Simulation summary

## SrSbAsO6 [P312, #149], (11-20)-oriented surface, 5.1 Å slab
HSEsol results
theoretical minimum direct energy gap: 4.483 eV

## scandium(III) selenide [P2_1/m, #11], (010)-oriented surface, 7.6 Å slab
mBEEF results
theoretical minimum direct energy gap: 1.932 eV
observed: bulk Sc2Se3 (Fddd): band gap 2.13 eV

## Sb6Se2Te7 [Cm], sheet, 1 layer
DFT-LDA results
theoretical minimum direct energy gap: 0.896 eV

## thorium nitride chloride [P4/nmm, #129]
optPBE-vdW results
theoretical minimum direct energy gap: 2.810 eV

## Cd2ZnSe3 [Cmc2_1, #36], (110)-oriented surface, 8.2 Å slab
HSE06 hybrid DFT results
theoretical minimum direct energy gap: 2.615 eV
observed: bulk Cd2ZnSe3 (alloy, P63mc): band gap 1.99 eV (295 K, photoluminescence)

## CaCuAs [P-6m2, #187], (11-20)-oriented surface, 8.1 Å slab
r2SCAN+rVV10 results
remark: doubtful: the gap is so narrow that the bands may be crossed or inverted
theoretical minimum direct energy gap: 0.185 eV

## RhAsTe [Pca2_1, #29], (100)-oriented surface, 9.2 Å slab
HSEsol results
theoretical minimum direct energy gap: 0.629 eV

## ordered BaSe0.5Te0.5 [P4/mmm, #123], (110)-oriented surface, 6.8 Å slab
r2SCAN meta-GGA results
theoretical minimum direct energy gap: 2.390 eV